First-principles data

formula & symmetry & theory & volume per atom [Å3/atom] & experiment \\
\hline
C$_2$Nb$_3$PbS$_2$ & #166 & r²SCAN & 16.1 & - \\
ilmenite-type calcium metastannate & - & HSE & 13.3 & volume = 13.29 Å³/atom (diffraction) \\